Calculated properties

v2-sregTM predicts that tetragonal HfNiPd (space group I4mm) has a computed bandgap of 0.00 eV.

N12 gives Ge substituting for Sb in CeIrSb (space group Pnma) (1 in 8) a computed energy of the lowest unoccupied state relative to the highest occupied state of 0.000 eV.

DFT (PBEsol) predicts that the (11-20) facet of hexagonal KSbZn (space group P63/mmc) (9.0 Å film) has a computed Eg (direct) of 1.193 eV.

RS-DDH gives orthorhombic LaN2OTa (space group Fmmm) a computed bandgap of 1.26 eV. When LaN2OTa (alloy, C2/m) is measured, the band gap is 1.9 eV (optical measurement).

MACE-MPA-0 (machine-learned potential) gives monoclinic As2In2ORb2 (space group C2/m) a lowest zone-center optical phonon frequency (negative if imaginary) of 53.84 1/cm.

HSE06 hybrid DFT predicts that the (100) facet of orthorhombic MgSe2TeZn2 (space group Imm2) (8.3 Å film) has a VBM depth below vacuum of 6.32 eV.

MACE-MPA-0 (machine-learned potential) predicts that Rh4NiIn5 (space group P4/mmm) has an elastic stiffness coefficient c44 of 70.81 GPa, a VRH Poisson's ratio of 0.355, a longitudinal wave velocity of the polycrystalline aggregate of 4.334 km s⁻¹, a transverse acoustic velocity vT in polycrystalline form of 2.053 km s⁻¹ and a Debye temperature derived from elastic moduli of 269.0 K.

rVV10 gives orthorhombic BrTeY (space group Pmmn) an effective mass of electrons of 1.00 m0.